Calculated properties

1. Ni2CuSn (I4/mmm, tetragonal), -2% biaxial strain in the (001) plane: DFT-HSE06 (remark: doubtful: it relaxed to a cell whose proportions differ from the given one's by over 8%) volume 13.0 Å³ per atom [measured: unstrained Ni2CuSn (Fm-3m): volume = 13.05 Å³/atom (diffraction)]
2. ordered Al2Se1.5S1.5 (Cm, monoclinic), +0.5% uniaxial strain along [001]: PBEsol+D3(BJ) computed smallest direct gap 1.595 eV
3. Hf2Sn (I4/mmm): N12 resistivity times mean free path, ρλ (in the basal plane) 37.96 10⁻¹⁶ Ω m², resistivity times mean free path, ρλ (along c) 18.03 10⁻¹⁶ Ω m²
4. Pd4AuIn (C2/m, monoclinic), at 9 GPa: PET-MAD-S 1.6 (machine-learned potential) lowest optical phonon at the zone centre (negative if imaginary) 104.7 cm⁻¹